[PBEsol] W2Ru7Ir (P3m1) (remark: without LO-TO splitting): ω_max(Γ) = 254 cm^-1
[PET-OMAD-S (machine-learned potential)] V3PtB4 (Pmmm, orthorhombic), (001) biaxial strain, ε∥ = +3%, ε⊥ = 0: E_strain = 28.32 meV/atom, average in-plane normal stress (+ tensile, − compressive) = 15.10 GPa
[r2SCAN] MgAl2N (P6_3/mmc, hexagonal) (remark: doubtful): average DOS within approximately ±0.2 eV of the Fermi level = 0.217 states/eV per atom
[PET-OMat-S (machine-learned potential)] Pt3Ni4Sn (C2/m, monoclinic): bulk modulus B0 = 191 GPa
[HSE06] Ti3SiC (Cmcm, orthorhombic) (remark: without LO-TO splitting): ω_max(Γ) = 652 cm^-1
[r2SCAN] Sc4Ni6SiGe (P-3m1, trigonal), uniaxially strained by +1.6% along [11-20]: unit-cell parameter a = 4.991 Å, lattice parameter c = 7.716 Å, theoretical density = 6.253 g/cc, average nearest-neighbour interatomic distance = 2.519 Å, shortest Ge–X distance (X in the first shell) = 2.450 Å, longest Ge bond length in the first coordination shell = 2.459 Å
[HSE06] Ba4BiO6 (R-3c, rhombohedral), under biaxial strain of +2.4% in the (10-10) plane: volume = 19.5 Å³ per atom
[r2SCAN] CaB4O7 (Cmcm), +2.4% biaxial strain in the (001) plane: unit-cell parameter a = 11.30 Å, b-axis lattice constant = 7.087 Å, lattice parameter c = 5.141 Å, theoretical density = 3.150 g/cc, average nearest-neighbour interatomic distance = 1.524 Å, shortest B–X distance (X in the first shell) = 1.403 Å
[PBEsol+DMFT] C40 VSi2: long-time d-shell moment in the paramagnet (maximum over sites) = 0.232 Bohr magnetons, largest instantaneous d-shell magnetic moment = 1.832 Bohr magnetons, quasiparticle mass enhancement factor m*/mb = 1.219
[SevenNet-l3i5 (machine-learned potential)] MgCuAgZn6 (Cm), +0.75% biaxial strain in the (010) plane: E_strain = 0.303 meV/atom, average in-plane normal stress (+ tensile, − compressive) = 0.415 GPa
[r2SCAN] Ba2Zr2S5 (P4/mmm, tetragonal): ΔEf = -2.02 eV per atom
[SOGGA] HgIn4Sb4Se (R3m), +1.6% uniaxial strain along [11-20]: E_strain = 1.202 meV/atom, tension-positive uniaxial stress = 0.777 GPa
[HSE06] Ti2CuAl3 (P6_3/mmc, hexagonal) (remark: doubtful): volume = 15.2 Å³ per atom
[HSE06+D3] C2H3P (Cmc2_1, orthorhombic), external pressure of 4.5 GPa: volume = 10.2 Å³ per atom
[optB88-vdW] HfSnSe4 (P-3m1, trigonal), under biaxial strain of -1% in the (0001) plane (remark: without LO-TO splitting): ω_max(Γ) = 250 cm^-1
[optPBE-vdW] Mo3GeSi5 (I4mm), +2% biaxial strain in the (110) plane, other dimensions held: average DOS within approximately ±0.2 eV of the Fermi level = 0.127 states/eV per atom, E_strain = 15.97 meV/atom, average in-plane normal stress (+ tensile, − compressive) = 8.654 GPa
[SevenNet-l3i5 (machine-learned potential)] Sc3C (R-3c, rhombohedral): bulk modulus B0 = 81 GPa
[r2SCAN] SrMgTi2N4 (P4mm, tetragonal): ΔEf = -1.41 eV per atom
[PBEsol] FeNi3S4 (P-43m, cubic), (001) biaxial strain, ε∥ = +3%, ε⊥ = 0: net magnetization = 0.09 μB per atom
[WC] Ca2ZnS3 (P-3m1, trigonal): volume = 20.0 Å³ per atom
[r2SCAN+rVV10] Ti3GeO (Pm-3m): volume = 13.6 Å³ per atom
[vdW-DF] PtCu3 (Pm-3m) (remark: doubtful): average band velocity magnitude at EF = 5.840 10⁵ m/s
[GFN1-xTB (tight binding)] In6PAs5 (C222), +1% biaxial strain in the (100) plane: E_strain = 0.812 meV/atom, average in-plane normal stress (+ tensile, − compressive) = 0.475 GPa
[PET-OMat-S (machine-learned potential)] NaRhS2 (R-3m, rhombohedral): Hill-averaged shear modulus GH = 33.64 GPa, E_VRH = 86.28 GPa, elastic stiffness coefficient c11 = 153.1 GPa, elastic stiffness coefficient c12 = 49.16 GPa, elastic stiffness coefficient c13 = 38.90 GPa, elastic stiffness coefficient c33 = 74.57 GPa
[EAM (force field)] TiPdNiAl (P-6m2), -2% biaxial strain in the (10-10) plane: E_strain = 3.905 meV/atom, average in-plane normal stress (+ tensile, − compressive) = -1.947 GPa
[PBEsol] Co7Al2 (P-3m1, trigonal), spin-polarized, FM: theoretical electronic band gap = 0.00 eV
[r2SCAN] CrNi2Ga (P4/mmm, tetragonal): VRH Poisson's ratio = 0.305, polycrystalline longitudinal sound velocity = 5.663 km s⁻¹, transverse wave speed cT in a polycrystalline solid = 2.998 km s⁻¹, Debye temperature derived from elastic moduli = 434.2 K
[HSE06+D3] CH8AsN3O4 (P2_1/c, monoclinic), external pressure of 4 GPa: unit-cell parameter a = 5.531 Å, b-axis lattice constant = 12.65 Å, lattice parameter c = 7.813 Å, theoretical density = 2.443 g/cc, average nearest-neighbour interatomic distance = 1.128 Å, shortest N–X distance (X in the first shell) = 1.009 Å [measured: CH8AsN3O4 (P21/c): a = 6.157, b = 13.705, c = 7.721 Å (single crystal, 295 K, single-crystal X-ray diffraction, on the paper's own axes)]
[PBEsol+SOC] LaPd3B (Pm-3m, cubic), using the EuPd3B cell parameters: average DOS within approximately ±0.2 eV of the Fermi level = 0.870 states/eV per atom
[PBEsol] PtTl2F6 (P-3m1, trigonal), uniaxially strained by -3% along [1-100]: median optical transition energy = 6.838 eV, E_strain = 1.779 meV/atom, tension-positive uniaxial stress = -0.983 GPa
[r2SCAN+rVV10] MgAg2GeSe4 (Fmm2): photon energy at which the absorption coefficient reaches 10 μm⁻¹ = 1.933 eV, R(589 nm) = 24.14 %, index of refraction at 589 nm = 2.827, extinction coefficient κ (λ = 589 nm) = 0.510, index of refraction at 193 nm = 2.145, extinction coefficient κ (λ = 193 nm) = 1.896
[MACE-MPA-0 (machine-learned potential)] Zr2Ag (I4/mmm, tetragonal): volume = 21.5 Å³ per atom [measured: volume = 21.08 Å³/atom (diffraction)]